Simulation summary

mBJ gives Hf3O8Sn (Pmm2, #25) (+1% uniaxial strain parallel to [100]) a calculated band gap of 4.07 eV.
DFT-r2SCAN predicts that ordered YSc0.5Ga0.5N2 (R-3m, #166) (-1.5% uniaxial strain parallel to [1-100]) has a lattice parameter a of 3.280 angstrom, a lattice constant c of 31.72 angstrom, a density of 5.806 g/cc, an average distance from each atom to its closest neighbor of 2.242 angstrom, a d_min(Y–first shell) of 2.341 angstrom and a distance from Y to its farthest first-shell neighbor of 2.399 angstrom.
PBE+D3(BJ) predicts that MgPbTe4Zn2 (P-4m2, #115) has a hole effective mass mh* harmonically averaged over directions of 0.673 m_e.
revPBE+D3 gives AlInO3 (Cm, #8) (under biaxial strain of -2% in the (001) plane) a V/N of 11.0 A^3/atom.
SevenNet-l3i5 (machine-learned potential) gives I2SrTi (P-3m1, #164) a K0 of 26 GPa.
LAK gives CHfSiV (R3m, #160) a calculated band gap of 0.00 eV.
DFT-PBE gives SnO2 (P42/nmc) (remark: without LO-TO splitting) a highest Γ-point phonon frequency of 665 cm^-1. When SnO2 (P42/mnm) is measured, the highest zone-centre phonon is 781 cm⁻¹ (Raman).
DFT-PBEsol predicts that Co3RhRu4 (Pmm2, #25) (under biaxial strain of +2% in the (001) plane) (remark: doubtful) has a net magnetization of 0.38 μB per atom.